crystal	space group	method	remark	result	experimental value
CaCoN	P4₂/mmc	hybrid DFT (HSE06)	-	calculated direct band gap 0.74 eV	-
AlNb₃O₆	P6₃22	r2SCANh	-	calculated direct band gap 2.32 eV; calculated fundamental gap including spin–orbit effects 2.08 eV; D_calc 6.14 g cm⁻³; formation energy with respect to competing phases 63 meV atom⁻¹	-
Li₂Mn(CO₃)F₂	Pbam	hybrid DFT (HSE06)	-	calculated direct band gap 5.76 eV	-
rock-salt AgF	Fm-3m	HSEsol	-	calculated direct band gap 2.90 eV; D_calc 7.18 g cm⁻³; formation energy with respect to competing phases 10 meV atom⁻¹	smallest direct gap = 4.63 eV (single crystal, direct transition at zone centre), density = 7.076 g/cm³ (293 K)
Os₃Te₂Se₄	Pbca	hybrid DFT (HSE06)	-	calculated direct band gap 0.26 eV	-
Tl2Pb2ZrO5	C2/m	r2SCANh	-	calculated direct band gap 1.94 eV; calculated fundamental gap including spin–orbit effects 1.84 eV; D_calc 9.22 g cm⁻³; formation energy with respect to competing phases 58 meV atom⁻¹	-
MgSnAsP	I212121	HSEsol	-	calculated direct band gap 1.71 eV; calculated fundamental gap including spin–orbit effects 1.66 eV; D_calc 4.02 g cm⁻³; formation energy with respect to competing phases 10 meV atom⁻¹	-
LiCdAl₃Sb₄	P-42m	hybrid DFT (HSE06)	-	calculated direct band gap 1.34 eV	-
ordered Mg₀.₅Hg₀.₅As₄	C222₁	hybrid DFT (HSE06)	-	calculated direct band gap 0.32 eV	-
Hf2TiO6	Pbcn	hybrid DFT (HSE06)	-	calculated direct band gap 5.15 eV	-
Ni₂CrWO₈	P2	DFT (r2SCAN)	-	calculated direct band gap 0.87 eV	-
Zr₃TaO₃NS₄	C2/m	hybrid DFT (HSE06)	-	calculated direct band gap 2.50 eV; calculated fundamental gap including spin–orbit effects 2.47 eV	-
Ba₅B₄O₁₀F₂	C2/c	DFT (r2SCAN)	-	calculated direct band gap 5.31 eV	-
Cs₃Li₂ScCl₂F₆	P-3m1	hybrid DFT (HSE06)	-	calculated direct band gap 6.57 eV	-
Sr₂PaP₃	C2/m	r2SCAN+rVV10	-	calculated direct band gap 1.31 eV	-
Be₂PoTe	R3m	hybrid DFT (HSE06)	-	calculated direct band gap 3.05 eV	-
YBi₃Ge₃Se₉S₃	R3c	hybrid DFT (HSE06)	-	calculated direct band gap 1.89 eV	-
BeGeN₂	P-42c	DFT (r2SCAN)	-	calculated direct band gap 3.80 eV	BeGeN2 (Pmc21): band gap = 4.9 eV (powder, diffuse reflectance)
(NO)(PF₆)	P-1	hybrid DFT (HSE06)	-	calculated direct band gap 4.86 eV	-
PtS	P6₂22	hybrid DFT (HSE06)	-	calculated direct band gap 1.11 eV	PtS (P42/mmc): optical gap = 0.8 eV (298 K)
Ag₃Sn₂Si₃P₆	I-43m	hybrid DFT (HSE06)	-	calculated direct band gap 0.55 eV	-
B₄O₃N₂	Fmm2	hybrid DFT (HSE06)	-	calculated direct band gap 6.60 eV	-
Cs4CdPdTe4	Ibam	hybrid DFT (HSE06)	-	calculated direct band gap 1.61 eV; calculated fundamental gap including spin–orbit effects 1.45 eV	-
ScInO₃	R-3	hybrid DFT (HSE06)	-	calculated direct band gap 5.13 eV; calculated fundamental gap including spin–orbit effects 4.92 eV; D_calc 5.68 g cm⁻³; formation energy with respect to competing phases 39 meV atom⁻¹	-
CrF2	P42/mnm	hybrid DFT (HSE06)	-	calculated direct band gap 3.91 eV; D_calc 3.47 g cm⁻³; formation energy with respect to competing phases 32 meV atom⁻¹	CrF2 (P21/c): density = 3.79 g/cm³ (298 K)
SmCu₃Al₄O₁₂	Im-3	r2SCAN+U	4f levels left out	calculated direct band gap 1.62 eV	-
P₂S₃	Pnn2	hybrid DFT (HSE06)	-	calculated direct band gap 2.84 eV	-
Cd₄BeSe₅	I-4	hybrid DFT (HSE06)	-	calculated direct band gap 1.97 eV; calculated fundamental gap including spin–orbit effects 1.83 eV	-
GaAsHBr	P3m1	r2SCAN+rVV10	-	calculated direct band gap 1.47 eV	-
MgZnGe₂As₄	C2	hybrid DFT (HSE06)	-	calculated direct band gap 1.31 eV	-
K₂HfSi₃O₉·H₂O	P2₁2₁2₁	hybrid DFT (HSE06)	-	calculated direct band gap 6.87 eV	-
PdGeS₃	C2/m	hybrid DFT (HSE06)	-	calculated direct band gap 2.42 eV; calculated fundamental gap including spin–orbit effects 2.17 eV	-